DFT results

MnSO4·H2O [C2/c]; r2SCAN+U; formation energy from the elements -1.6 eV per atom [lab value: formation enthalpy = -1376 kJ/mol for MnH2SO5 (298.15 K, compiled experimental value)]
K2NaAlAs2 [Ibam, #72]; r2SCAN+rVV10; formation energy from the elements -0.7 eV per atom
Hg2GeO4 [Fddd, #70]; r2SCAN+rVV10; formation energy from the elements -1.1 eV per atom
NaCo(SO4)F·2H2O [P21/m]; r2SCAN+U; formation energy from the elements -1.6 eV per atom
Li2CuSb [F-43m, #216]; r²SCAN; formation energy from the elements -0.5 eV per atom
U2OsC2 [I4/mmm, #139]; r²SCAN; formation energy from the elements -0.3 eV per atom
Ca5Si2N6 [C2/c, #15]; r²SCAN; formation energy from the elements -1.3 eV per atom
Ca4Ti3O10 [I4/mmm, #139]; r²SCAN; formation energy from the elements -3.4 eV per atom [lab value: Ca4Ti3O10 (Pbca): formation enthalpy = -5664.7 kJ/mol (298 K)]
TiSi2O6 [C2/c, #15]; r²SCAN; formation energy from the elements -3.1 eV per atom
ErAgS2 [I41md, #109]; r²SCAN; formation energy from the elements -1.5 eV per atom
CaBi2O5 [Cmcm]; r²SCAN; formation energy from the elements -1.6 eV per atom
NaCrSi2O6 [C2/c]; r2SCAN+U; formation energy from the elements -2.8 eV per atom